Calculated properties

According to DFT (PBEsol), AlAg (#187) ((0001) biaxial strain, ε = +2.4%) has a volume of 17 Å³ per atom. Measurements on unstrained AlAg (R-3m) find a volume of 17.18 Å³/atom (diffraction).
According to PET-OMat-S+D3(BJ) (machine-learned potential), GaSb-I has a bulk modulus of 49 GPa. Measurements on it find a bulk modulus of 56.1 GPa (4-coordinated).
According to DFT (r2SCAN), Zn₄Se₃Te (#156) has a bulk modulus of 60 GPa.
At the DFT (PBE) level, a 2D sheet of WSTe (biaxial strain ε_∥ = +0.5%) shows a calculated smallest direct gap of 1.483 eV.
At the DFT (r2SCAN) level, rock-salt SnSb (Fm-3m) (remark: without LO-TO splitting) shows a highest zone-center phonon frequency of 70 cm⁻¹.
At the SevenNet-0 (machine-learned potential) level, Pt₂NbY (#38) shows a volume of 20 Å³ per atom.
At the DFT (PBE) level, Sn₂Cd₂S₃Te (#47) shows a volume of 25 Å³ per atom.
At the PBEsol0 level, orthorhombic CaCl2 (Pnnm) (remark: doubtful: the cell may not be fully relaxed) shows a calculated smallest direct gap of 7.627 eV. When it is measured, the band gap is 10.5 eV (single crystal, XPS and quantum yield).
At the hybrid DFT (HSE06) level, Al₂GaP₃ (#44) shows a calculated smallest direct gap of 2.686 eV.
At the DFT (PBEsol) level, beta-Si₃N₄ (#176) (P = 7.5 GPa) shows a volume of 10 Å³ per atom. When Si3N4 (P63/m) at ambient pressure is measured, the volume is 10.39 Å³/atom (150 K, diffraction).
At the GFN1-xTB (tight binding) level, a sheet of NbSSe (+1.5% uniaxial strain in its plane, at right angles to a shortest lattice vector) shows a density of states within about 0.2 eV of the Fermi level of 1.540 states/eV per atom, an energy relative to the unstrained cell of 0.893 meV/atom and a uniaxial stress, positive in tension of 0.598 N/m.
According to MACE-MPA-0 (machine-learned potential), Ge3Sn (P-4m2) (-2% biaxial strain in the (100) plane) has an energy relative to the unstrained cell of 6.909 meV/atom and a mean in-plane stress, positive in tension of -2.174 GPa.